Computed values

[PET-OMat-S (machine-learned potential)] CoSbS in P21/c: mean atomic volume = 17 Å^3/atom; vs experiment: CoSbS (Pmn21): volume = 17.15 Å³/atom (diffraction)
[r²SCAN] Zr12AlGaO2 in R-3, under biaxial strain of +0.5% in the (0001) plane: lattice constant a = 8.518 Å, c = 15.18 Å, density ρ = 6.388 g/cm³, average nearest-neighbor distance = 2.376 Å, minimum first-shell distance around O = 2.274 Å, longest O bond length in the first coordination shell = 2.277 Å
[HSE12s] CH4P2S in P21212, under 0.5 GPa: computed band gap = 2.0 eV
[PET-OMat-S (machine-learned potential)] CsMg4Bi3 in P4/mmm: Voigt–Reuss–Hill shear modulus = 10.58 GPa, polycrystalline Young's modulus (Hill) = 26.84 GPa, C11 = 41.90 GPa, C12 = 10.93 GPa, C13 = 10.71 GPa, C33 = 28.03 GPa